According to HSE06, Pb3Sn2ZnS6 (C2/m) has an average volume per atom of 24.8 Å³/atom.
According to DD-r2SCANH, AuS2TaO7 (Cmcm) has a strong-absorption onset (α = 10 μm⁻¹) of 5.379 eV, a reflectivity at 589 nm of 10.52 %, a refractive index at 589 nm of 1.960, a k at 589 nm of 0.000, a refractive index at 193 nm of 2.421 and a k at 193 nm of 0.500.
At the DD-RSH-CAM level, CdHfO3 (R-3) shows a calculated direct band gap of 5.891 eV.
At the optB88-vdW level, C5H7N3O3 (P2_1/c) shows an average volume per atom of 8.8 Å³/atom. As measured, it has a volume of 9.69 Å³/atom (200 K, diffraction).